Compound	Space group	expt.	Theory	Remark	ΔEf [eV/atom]
Ag3CuGe2Se8Zn2	C2, No. 5	-	PET-OMat-S (machine-learned potential)	-	-0.32
GaInSTe	R3m, No. 160	-	r2SCAN+D3(BJ)	-	-0.57
SnS	I4/m	SnS (Pnma): formation enthalpy = -100 kJ/mol	LDA	doubtful: it includes the strain energy of another functional's geometry	-0.40
MoNi2Si3	Pmc2_1, No. 26	-	PET-OMat-S (machine-learned potential)	-	-0.45
Br4CsF4Rb3	Amm2, No. 38	-	PET-MAD-S 1.6 (machine-learned potential)	-	-2.05
Al3Ca3Sn2Zn	P-62m, No. 189	-	r2SCAN+SOC	doubtful: it includes the strain energy of another functional's geometry	-0.46
AgAlCuTi	P4mm, No. 99	-	PET-OMAD-S (machine-learned potential)	-	-0.18
BaInPdSn2	I4mm, No. 107	-	r2SCAN	-	-0.67